DFT results

Ti$_{4}$C$_{2}$GeCd (P-6m2); r2SCAN; calculated density: 5.894 g/cm3; mean distance to the closest neighbouring atom: 2.307 Å; lattice parameter along the a axis: 3.088 Å; unit-cell edge length c: 13.67 Å; ⟨d⟩ from the Cd site to its 12 NNs: 3.067 Å
NiPd$_{5}$ (Cmmm); r2SCAN; calculated density: 11.40 g/cm3; mean distance to the closest neighbouring atom: 2.688 Å; lattice parameter along the a axis: 3.852 Å; cell length b: 11.53 Å; unit-cell edge length c: 3.878 Å; ⟨d⟩ from the Ni site to its 12 NNs: 2.706 Å
In$_{2}$AlGaP$_{2}$Sb$_{2}$ (Pm); HSE06; calculated density: 4.833 g/cm3; mean distance to the closest neighbouring atom: 2.518 Å; lattice parameter along the a axis: 6.020 Å; cell length b: 4.240 Å; unit-cell edge length c: 8.504 Å; ∠(a, c) of the conventional cell: 90.01 deg
Ti$_{2}$NbAl$_{9}$ (Fmmm); r2SCAN; calculated density: 3.804 g/cm3; mean distance to the closest neighbouring atom: 2.696 Å; lattice parameter along the a axis: 5.411 Å; cell length b: 8.579 Å; unit-cell edge length c: 16.23 Å; mean separation ⟨d⟩ between titanium and its 12 closest neighbors: 2.815 Å
LiInSi2O6 (C222); HSE06; calculated density: 3.168 g/cm3; mean distance to the closest neighbouring atom: 1.690 Å; lattice parameter along the a axis: 5.442 Å; cell length b: 9.556 Å; unit-cell edge length c: 5.521 Å; ⟨d⟩ from the In site to its 4 NNs: 2.023 Å
MgAgAs-type TiPtGe, biaxial ε$_{∥}$ = +1.6%, (001) plane; r2SCAN; calculated density: 9.825 g/cm3; mean distance to the closest neighbouring atom: 2.588 Å; minimum distance from Pt to its nearest neighbors: 2.588 Å; longest center-to-vertex distance in the Pt coordination polyhedron: 2.588 Å; (001) out-of-plane strain: -1.875 %
CaAuSi$_{2}$ (P6$_{3}$/mmc); r2SCAN; calculated density: 5.979 g/cm3; mean distance to the closest neighbouring atom: 2.659 Å; lattice parameter along the a axis: 4.112 Å; unit-cell edge length c: 11.12 Å; ⟨d⟩ from the Au site to its 6 NNs: 2.531 Å
Ti$_{4}$C$_{3}$ (I4/mmm); r2SCAN; calculated density: 4.697 g/cm3; mean distance to the closest neighbouring atom: 2.111 Å; lattice parameter along the a axis: 4.305 Å; unit-cell edge length c: 8.679 Å; mean first-shell distance ⟨R⟩ for the Ti site: 2.147 Å
Ti$_{4}$NiGaC$_{2}$ (P-6m2); r2SCAN; calculated density: 5.543 g/cm3; mean distance to the closest neighbouring atom: 2.254 Å; lattice parameter along the a axis: 3.041 Å; unit-cell edge length c: 12.87 Å; ⟨d⟩ from the Ti site to its 3 NNs: 2.118 Å
MgCd$_{2}$HgO$_{4}$ (Cmmm); r2SCAN; calculated density: 8.542 g/cm3; mean distance to the closest neighbouring atom: 2.231 Å; lattice parameter along the a axis: 6.528 Å; cell length b: 9.415 Å; unit-cell edge length c: 3.249 Å; mean separation ⟨d⟩ between cadmium and its 6 closest neighbors: 2.328 Å
Ca$_{8}$Cd$_{3}$Ag (P422); r2SCAN; calculated density: 3.196 g/cm3; mean distance to the closest neighbouring atom: 3.280 Å; lattice parameter along the a axis: 7.663 Å; unit-cell edge length c: 6.776 Å; ⟨d⟩ from the Cd site to its 10 NNs: 3.328 Å
Rb$_{2}$Mg$_{2}$PBi (P4mm); r2SCAN; calculated density: 4.083 g/cm3; mean distance to the closest neighbouring atom: 3.058 Å; lattice parameter along the a axis: 4.723 Å; unit-cell edge length c: 8.378 Å; mean first-shell distance ⟨R⟩ for the Rb site: 3.809 Å
MgZn3SeS2Te (Amm2); r2SCAN; calculated density: 4.370 g/cm3; mean distance to the closest neighbouring atom: 2.418 Å; lattice parameter along the a axis: 4.035 Å; cell length b: 8.116 Å; unit-cell edge length c: 11.40 Å; mean separation ⟨d⟩ between selenium and its 4 closest neighbors: 2.497 Å
Zn$_{3}$GeAl (P6$_{3}$mc); r2SCAN; calculated density: 6.245 g/cm3; mean distance to the closest neighbouring atom: 2.713 Å; lattice parameter along the a axis: 2.888 Å; unit-cell edge length c: 21.77 Å; ⟨d⟩ from the Ge site to its 12 NNs: 2.845 Å
LaScNi$_{2}$Al$_{2}$ (P-3m1); r2SCAN; calculated density: 5.186 g/cm3; mean distance to the closest neighbouring atom: 2.691 Å; lattice parameter along the a axis: 4.336 Å; unit-cell edge length c: 6.984 Å; ⟨d⟩ from the Al site to its 10 NNs: 2.853 Å
BaSrSbCl (R3m); r2SCAN; calculated density: 4.220 g/cm3; mean distance to the closest neighbouring atom: 3.322 Å; lattice parameter along the a axis: 4.885 Å; unit-cell edge length c: 21.83 Å; ⟨d⟩ from the Sb site to its 6 NNs: 3.325 Å
CsMg$_{2}$Cl$_{5}$ (C2); PBEsol; calculated density: 2.345 g/cm3; mean distance to the closest neighbouring atom: 2.464 Å; lattice parameter along the a axis: 10.68 Å; cell length b: 5.970 Å; unit-cell edge length c: 8.009 Å; ∠(a, c) of the conventional cell: 95.90 deg
Pt$_{4}$GaGe (P4/mmm); r2SCAN; calculated density: 15.59 g/cm3; mean distance to the closest neighbouring atom: 2.515 Å; lattice parameter along the a axis: 4.114 Å; unit-cell edge length c: 5.808 Å; ⟨d⟩ from the Ge site to its 8 NNs: 2.514 Å
Sr$_{2}$GaTaO$_{6}$ (I4/m); r2SCAN; calculated density: 7.070 g/cm3; mean distance to the closest neighbouring atom: 2.111 Å; lattice parameter along the a axis: 5.561 Å; unit-cell edge length c: 7.927 Å; ⟨d⟩ from the Ta site to its 6 NNs: 1.979 Å [lab value: a = 5.577 Å (X-ray powder diffraction)]
CsK$_{2}$InCl$_{4}$ (P2/m); HSE06; calculated density: 2.756 g/cm3; mean distance to the closest neighbouring atom: 3.216 Å; lattice parameter along the a axis: 7.997 Å; cell length b: 4.621 Å; unit-cell edge length c: 8.075 Å; ∠(a, c) of the conventional cell: 109.2 deg
Zr$_{2}$Pt$_{3}$Al (R-3m); r2SCAN; calculated density: 12.89 g/cm3; mean distance to the closest neighbouring atom: 2.713 Å; lattice parameter along the a axis: 5.358 Å; unit-cell edge length c: 12.36 Å; ⟨d⟩ from the Zr site to its 16 NNs: 3.115 Å
Ca$_{3}$Zn (P-6m2); r2SCAN; calculated density: 2.137 g/cm3; mean distance to the closest neighbouring atom: 3.294 Å; lattice parameter along the a axis: 3.973 Å; unit-cell edge length c: 10.55 Å; ⟨d⟩ from the Zn site to its 12 NNs: 3.521 Å [lab value: Ca3Zn (Re3B type, Cmcm): density 2.2 g/cm³ (X-ray density, X-ray diffraction)]
Ba2CuO2I (R-3m); r2SCAN; calculated density: 4.942 g/cm3; mean distance to the closest neighbouring atom: 2.371 Å; lattice parameter along the a axis: 4.347 Å; unit-cell edge length c: 30.61 Å; ⟨d⟩ from the Cu site to its 2 NNs: 1.797 Å
CsSnCO$_{3}$F (P-6m2); r2SCAN; calculated density: 4.471 g/cm3; mean distance to the closest neighbouring atom: 1.872 Å; lattice parameter along the a axis: 5.379 Å; unit-cell edge length c: 4.901 Å; ⟨d⟩ from the Sn site to its 8 NNs: 2.639 Å